Calculated properties

Sn2SeSO10 [C2, monoclinic], pressure: 6 GPa by hybrid DFT (HSE06) → computed band gap 4.60 eV
K3NaNb4O12 [Im-3m] by hybrid DFT (HSE06) → computed band gap 2.89 eV
HfFeZn4 [F-43m] by PBEsol+SOC → computed band gap 0.54 eV
Hf3V2C2N3 [R3m, rhombohedral] by DFT-PBEsol → computed band gap 0.00 eV
Ca4Pt4Si3Ge [R3] by DFT (r2SCAN) → computed band gap 0.00 eV
stannite Cu2HgGeS4, +2% biaxial (100) strain at constant perpendicular cell length by HSE12+SOC → computed band gap 1.50 eV; vs experiment: unstrained Cu2HgGeS4 (high-temperature orthorhombic, Pmn21): band gap = 1.6 eV
tetragonal WO3 [P4/ncc], +2.4% uniaxial strain along [100] by hybrid DFT (HSE06) → computed band gap 1.64 eV; vs experiment: unstrained WO3 (γ, monoclinic I): band gap = 2.6 eV (298 K)
Li4ZrS4 [I-42m, tetragonal] by DD-RSH-CAM → computed band gap 4.77 eV
MgCd5SeTe5 [P3m1] by WC → computed band gap 0.63 eV
BaSrGe4O6 [Amm2] by rSCAN → computed band gap 1.48 eV
C12H28NiP2Se4 [P21/c], at 1.5 GPa by optB88-vdW → computed band gap 0.98 eV
HfTe5 [Cmcm], -4.5% uniaxial strain along [100] by rev-vdW-DF2 → computed band gap 0.00 eV; vs experiment: unstrained HfTe5 (Cmcm): band gap = 0.03 eV (single crystal, 185 K, ARPES)
Nb8Sn3AuC4 [Imm2, orthorhombic], pressure: 3 GPa by r²SCAN+SOC → computed band gap 0.00 eV
V3PtB4 [Pmmm, orthorhombic] by LAK → computed band gap 0.00 eV
Pb4CdS5 [Immm, orthorhombic], fixed Pb4CdSe5 cell by DFT (r2SCAN) → computed band gap 1.15 eV
GaAl3P2As2 [Amm2, orthorhombic], -2.4% biaxial (010) strain at constant perpendicular cell length by TASK → computed band gap 1.92 eV
NbAuMg [P6_3/mmc, hexagonal] by HISS → computed band gap 0.00 eV
AmOCl (americium oxychloride) [P4/nmm, tetragonal], +0.75% uniaxial deformation along [110] by mBEEF (remark: doubtful) → computed band gap 0.00 eV
MgCu5S5Se [P3m1, trigonal] by MS-PBEl → computed band gap 0.00 eV
Al5Sb3Te3 [Pmm2, orthorhombic] by hybrid DFT (HSE06) → computed band gap 1.48 eV
Mn3Ge [I4/mmm, tetragonal] by hybrid DFT (HSE06) → computed band gap 0.00 eV; vs experiment: Mn3Ge (phase not stated): band gap = 0 eV (a metal, no gap)
Rb2CuRhF6 [Fm-3m, cubic] by hybrid DFT (HSE06) → computed band gap 2.22 eV
cadmoselite (cadmium selenide), [11-20]–[0001] shear strain: +4.5% by hybrid DFT (HSE06) → computed band gap 1.46 eV; vs experiment: unstrained CdSe (P63mc): band gap = 1.74 eV (300 K)
Ni3Pt4Cu [P4/mmm, tetragonal] by MS0 → computed band gap 0.00 eV